First-principles data

When CdN2Si in I-42d is calculated with r2SCAN, the V/N is 11.8 Å³/atom.

When InTeZn in Pc is calculated with r2SCAN+rVV10, the V/N is 27.8 Å³/atom.

We ran r2SCAN+rVV10 on Al2S4Zn in I-4 (spin polarisation off) and found that its V/N is 20.5 Å³/atom. Measurements on Al2S4Zn (Fd-3m) find a volume of 17.88 Å³/atom (diffraction).

When F2O4V3 in Pmn21 is calculated with r2SCAN+U, the V/N is 10.5 Å³/atom.

When Ge2VZr in P4/nmm is calculated with r2SCAN, the V/N is 17.0 Å³/atom.

We ran r2SCAN on FeNi2Re in Pmmm and found that its V/N is 12.0 Å³/atom.

When hexagonal BN is calculated with r2SCAN+rVV10, the V/N is 8.8 Å³/atom. As measured, it has a volume of 9.04 Å³/atom (diffraction).

When N4Si2Zr in P21/c is calculated with r2SCAN, the V/N is 10.9 Å³/atom.

We ran r2SCAN on ScHf3N5 in P-1 and found that its V/N is 12.8 Å³/atom.

We ran r2SCAN on N4Ti3Zr in Pm-3m and found that its V/N is 10.2 Å³/atom.

We ran r2SCAN on BBaO4Y in Pnma and found that its V/N is 14.9 Å³/atom.

We ran PBEsol on V3Co9Si4 in Pm-3m and found that its V/N is 10.8 Å³/atom.

When CuNi4Se5 in I4/mmm is calculated with r2SCAN+rVV10, the V/N is 17.4 Å³/atom.

We ran r2SCAN on Ca2Ge2O8 in P-1 and found that its V/N is 13.5 Å³/atom.

When IrLaO5Y in C2/m is calculated with r2SCAN, the V/N is 14.4 Å³/atom.

We ran r2SCAN+rVV10 on CoNi2P in I-4 and found that its V/N is 10.6 Å³/atom.

We ran r2SCAN on NiZnP2 in P-3m1 and found that its V/N is 14.3 Å³/atom.

We ran r2SCAN+rVV10 on FrNdPo3Zn in Cmcm and found that its V/N is 39.9 Å³/atom.

We ran r2SCAN+rVV10 on AuSbS3 in Pnma and found that its V/N is 22.5 Å³/atom.

We ran r2SCAN on Fe4N3 in P-43m and found that its V/N is 10.8 Å³/atom.

We ran HSEsol on Na2MgMn2P2F2 in I4/mmm and found that its V/N is 15.0 Å³/atom.

When As7Cr3 in Im-3m is calculated with r2SCAN, the V/N is 15.8 Å³/atom.

When NbO2TlY in Cm is calculated with r2SCAN, the V/N is 17.5 Å³/atom.

When PbCl2-type Sb2Zr is calculated with r2SCAN+rVV10, the V/N is 24.0 Å³/atom. In the lab, Sb2Zr (Pnnm) shows a volume of 24.13 Å³/atom (diffraction).